Simulation summary

GGA-PBEsol run on CaMgV₂O₇ (space group C2, No. 5) finished: average electron effective mass = 2.48 m_0
r²SCAN run on ScAl₂GaN₄ (space group Cmmm, No. 65) finished: average electron effective mass = 0.56 m_0
rVV10 run on C₁₀H₄Cl₅NO₂S (space group P1̄, No. 2), uniaxial strain ∥ [001]: -3%, transverse dimensions constant (remark: doubtful) finished: average electron effective mass = 3.88 m_0
v2-sregTM run on zinc-blende CdS (space group F-43m) finished: average electron effective mass = 0.14 m_0; vs measured: CdS (wurtzite, P63mc): electron mass 0.205 m_e (single crystal, exciton magneto-absorption)
r²SCAN run on hexagonal ZnS, [11̄00]–[112̄0] shear strain: +1.2% finished: average electron effective mass = 0.20 m_0; vs measured: unstrained ZnS (P63mc): electron mass 0.28 m_e (experimental value quoted from Madelung's 1992 compilation)
r²SCAN run on Ga₄AlAsSb₄ (space group Imm2, No. 44) (remark: doubtful) finished: average electron effective mass = 0.15 m_0
HSE06 run on AuAlGeSe4 (space group I-4), on the lattice of AuAlSiSe4 finished: average electron effective mass = 0.17 m_0
r2SCAN+D3(BJ) run on SnPt₂S₃Se₃ (space group P3m1, No. 156), -1.6% (0001) biaxial strain finished: average electron effective mass = 0.50 m_0
r²SCAN run on AgAlS₂ (space group Pna2₁, No. 33), uniaxial strain ∥ [001]: +3% finished: average electron effective mass = 0.24 m_0
GLLB-SC run on AlGa₃O₆ (space group R3, No. 146), +3% (0001) biaxial strain finished: average electron effective mass = 0.30 m_0
MS2 run on Ba₂AlTaO₆ (space group Fm3̄m, No. 225) finished: average electron effective mass = 0.89 m_0
r²SCAN run on Ag₃TlZrS₄ (space group P4̄3m, No. 215) (remark: doubtful) finished: average electron effective mass = 0.66 m_0
LDA run on NaCaIrH₆ (space group P4/nmm, No. 129), -0.8% (001) biaxial strain finished: average electron effective mass = 0.53 m_0
LDA run on In₃Ga₄AlP₈ (space group Pm, No. 6) finished: average electron effective mass = 0.11 m_0
mBJ run on Sn₃SiS₄Se₄ (space group P2/m, No. 10), -0.75% (100) biaxial strain finished: average electron effective mass = 0.46 m_0
sX-LDA run on HfMo2Se8 (space group P-3m1) finished: average electron effective mass = 0.66 m_0
r²SCAN run on GaAl4AsSb4 (space group Imm2), at 1 GPa finished: average electron effective mass = 0.14 m_0
mTASK run on Sn₂ZrSSe₅ (space group P3m1, No. 156) finished: average electron effective mass = 0.46 m_0
rev-vdW-DF2 run on SrAlGeH (space group P3m1, No. 156), +2% (101̄0) biaxial strain finished: average electron effective mass = 0.21 m_0
GGA-PBEsol run on Ag₄SiGeS₆ (space group Cm, No. 8), under 6 GPa finished: average electron effective mass = 0.24 m_0
r²SCAN run on LaYAl₂O₆ (space group Pmma, No. 51), ordered Pmma structure with 67% unlike-atom pairs finished: average electron effective mass = 0.72 m_0
mBEEF run on C₈H₄Cr₂Te₈P₂ (space group Cmce, No. 64) (remark: doubtful) finished: average electron effective mass = 0.61 m_0
GGA-PBEsol run on MgZnSe₂ (space group P3m1, No. 156), uniaxial strain ∥ [0001]: +3% finished: average electron effective mass = 0.13 m_0
r2SCAN+D3(BJ) run on C₈H₁₈N₂O₄ (space group C2/m, No. 12), under 1 GPa (remark: doubtful) finished: average electron effective mass = 1.96 m_0
HSE06 run on RbHg₂ScTe₄ (space group I222, No. 23) finished: average electron effective mass = 0.52 m_0
HSE06 run on MgBeCd4S6 (space group Cm), on the lattice of MgBeHg4S6 finished: average electron effective mass = 0.22 m_0
GGA-PBEsol run on Zn₃AsCl₂Br (space group Pm, No. 6) finished: average electron effective mass = 0.19 m_0
r²SCAN run on Ca3In4O9 (space group R32) finished: average electron effective mass = 0.33 m_0
TPSS run on NaGeP (space group R3m, No. 160) finished: average electron effective mass = 0.28 m_0
LDA run on Cu2InAlO4 (space group P2/m), at 4.5 GPa finished: average electron effective mass = 0.58 m_0
rev-vdW-DF2 run on As₂SO₂ (space group C2, No. 5), +3% (001) biaxial strain finished: average electron effective mass = 0.81 m_0
r²SCAN run on Al₂Se₃S₂ (space group Cm, No. 8), uniaxial strain ∥ [010]: -2% finished: average electron effective mass = 0.65 m_0